DFT results

[r²SCAN+rVV10] Ba3P14 [P-1]: V/N = 28 Å3/atom [lab value: Ba3P14 (P21/c): volume 24.94 Å³/atom (diffraction)]
[DFT-r2SCAN] K2PbGeO4 [R3m]: mass density = 4.80 g/cm³, cohesive energy (E_coh) = 4.19 eV per atom
[r²SCAN+U] ScCr2ZrF12 [P1]: calculated bandgap energy = 0.5 eV
[DFT-PBE] LuRu [Pm-3m]: mass density = 12.32 g/cm³, decomposition energy ΔE_d (compound minus competing phases) = -5 meV atom⁻¹, cohesive energy (E_coh) = 5.84 eV per atom, total density of states (TDOS) at E_F = 1.09 per eV per atom
[DFT-PBE] NiBe2B2 [Pmmn]: V/N = 8 Å3/atom
[DFT-PBE] LuRuB4 [Cmmm]: enthalpy of formation = -0.6 eV per atom
[r²SCAN+rVV10] RbKPtC2 [P-3m1]: mass density = 4.66 g/cm³, decomposition energy ΔE_d (compound minus competing phases) = 7 meV atom⁻¹, cohesive energy (E_coh) = 4.79 eV per atom
[DFT-r2SCAN] Li2Mg5Ni3O10 [P-1]: G-modulus = 109 GPa, modulus of elasticity in tension = 266 GPa